First-principles data

PW91 gives Co3Pt2Ni3 (P-4m2) a computed VBM–CBM gap of 0.00 eV.
r2SCAN meta-GGA gives SrSe (Fm-3m) a m_e* of 0.39 m₀.
DFT (PBE) gives HfO2 (Pnma) (using the TiO2 cell parameters) a computed VBM–CBM gap of 4.78 eV. In the lab, unstrained HfO2 (phase not stated) shows a band gap of 5.65 eV (indirect).
MACE-MPA-0 (machine-learned potential) predicts that rhombohedral Bi (R-3m) (-1.5% strain applied along the [1-100] axis) has an elastic strain energy of 0.457 meV/atom and a uniaxial stress σ (positive in tension) of -0.262 GPa.
rSCAN gives Mo3Si5C8 (P3m1) a mean density of states in a window of roughly ±0.4 eV centred on E_F of 0.380 states/eV per atom.
DFT (PBE) gives a two-dimensional crystal of SnSeTe a mean density of states in a window of roughly ±0.2 eV centred on E_F of 0.716 states/eV per atom.
DFT (PBEsol) predicts that RhCo4Ni (P3m1) (at 2 GPa) has a cell volume per atom of 11.0 Å³/atom.
PBE+D3(BJ) predicts that ZnCa2N2 (I4/mmm) has a cell volume per atom of 15.8 Å³/atom. Measurements on ZnCa2N2 (I4/mmm) find a volume of 16.26 Å³/atom (diffraction).
DFT-LDA gives a two-dimensional crystal of VAsCl a largest local magnetic moment (spin contribution) of 0.595 μ_B.
DFT (PBEsol) predicts that Zn4CdAu2Pt (R-3m) has an a of 4.432 angstrom, a lattice constant c of 21.78 angstrom, a D_calc of 12.95 g/cm3 and a mean nearest-neighbour distance of 2.635 angstrom.
r2SCANh gives ScGe2SbSe5 (P3m1) a computed smallest valence-to-conduction band gap at the same k-point of 1.183 eV.
r2SCAN+rVV10 predicts that GaB3N2As2 (P3m1) has an a of 3.130 angstrom, a lattice constant c of 12.64 angstrom, a D_calc of 4.338 g/cm3 and a mean nearest-neighbour distance of 1.862 angstrom.
DFT (PBE) predicts that ordered Cd0.5Hg0.5S (P3m1) ((10-10) plane strained biaxially by -3.6%, remaining dimensions unchanged) (remark: without LO-TO splitting) has a highest-frequency Γ mode without LO–TO splitting of 322 cm^-1.
r2SCAN+rVV10 predicts that V2Ti3CN4 (R-3m) has a mean density of states in a window of roughly ±0.2 eV centred on E_F of 0.468 states/eV per atom.
CHGNet 0.3.0 (machine-learned potential) gives KSbO3 (R-3) a cell volume per atom of 16.1 Å³/atom. Experiment gives it a volume of 15.11 Å³/atom (diffraction).
MACE-MPA-0 (machine-learned potential) gives NaLaHf2O6 (P4/mmm) a lowest ω_opt(Γ) (< 0 if imaginary) of -71.80 cm^-1.
MACE-MPA-0 (machine-learned potential) gives PbSe (F-43m) (remark: doubtful: the cell is unstable against strain in DFT) an elastic modulus C11 of 43.09 GPa, an elastic modulus C12 of 35.31 GPa and an elastic modulus C44 of 0.28 GPa.
DFT (PBEsol) gives Ga2InPAs2 (Imm2) an E_f of -0.29 eV atom⁻¹.
DFT (PBE) predicts that La4O4SSe (P2/m) (biaxially strained by +3.6% in the (001) plane) has a m_e* of 1.07 m₀.
DFT (PBE) gives PdK2F4 (I4/mmm) (biaxially strained by -1% in the (001) plane) a (001) out-of-plane strain of 0.790 %.
DFT (PBEsol) gives ordered MoAs0.5P0.5 (P-6m2) an elastic modulus C13 of 163.6 GPa, an elastic modulus C33 of 459.9 GPa, an elastic modulus C44 of 173.0 GPa, an unscreened plasma energy averaged over polarisation directions of 5.291 eV, an intraband plasma energy for polarisation parallel to the basal plane of 4.923 eV and an intraband plasma frequency ω_p (E ∥ c) of 5.959 eV.
DFT-LDA gives MnCsI3 (P63/mmc) (biaxially strained by +1% in the (0001) plane) a magnetic moment of 0.00 μB per atom.
PBE+U gives GdZn2Ge (Pnma) a largest local magnetic moment (spin contribution) of 6.960 μ_B.
r2SCAN meta-GGA predicts that ordered Mg0.75Zn0.25S (C2/m) (biaxially strained by +1.2% in the (010) plane) has a cell volume per atom of 17.5 Å³/atom.